First-principles data

At the r²SCAN+rVV10 level, orthorhombic Na2AgAs [Cmcm, orthorhombic] shows a volume of 22 Å³/atom. As measured, Na2AgAs (C2221) has a volume of 22.60 Å³/atom (diffraction).
At the DFT (PBE) level, Pu2MgRu [I4/mmm] shows a largest atomic moment of 4.95 μB, a magnetisation of 0.00 T, a size of the spin polarisation at Fermi level of 0.0 % and a lead of parallel spins over the best other order of -4 meV per magnetic atom.
According to r²SCAN+D4, monoclinic (SOCl2)(PO2Cl3) [Cm, monoclinic] has a formation energy of -0.9 eV/atom.
According to r²SCAN, from the elastic constants, rhombohedral KNa(NO3)2 [R-3, rhombohedral] has a longitudinal sound speed of a polycrystal of 4.13 km/s, a shear sound speed of a polycrystal of 2.04 km/s and a Debye temperature from the elastic constants of 257 K.
According to r²SCAN+U, hexagonal VF3 [P6/mmm, hexagonal] has a volume of 16 Å³/atom. Experimentally, VF3 (R-3c) has a volume of 12.95 Å³/atom (diffraction).
According to r²SCAN+rVV10, trigonal AgGaP2Se6 [P-31c, trigonal] has a density of 5.03 g/cm³, an energy above competing phases of 6 meV/atom and a cohesive energy of 3.22 eV/atom. Experimentally, AgGaP2Se6 (β, trigonal) has a density of 5.05 g/cm³ (calculated from lattice parameters, X-ray density).
According to r2SCAN meta-GGA, tetragonal NaYF4 [I41/amd, tetragonal] has a shear modulus of 35 GPa and a Young's modulus of 88 GPa.
At the r²SCAN+U level, Li4Fe3O8 [P1] shows a magnetic moment of 0.0 μB/atom.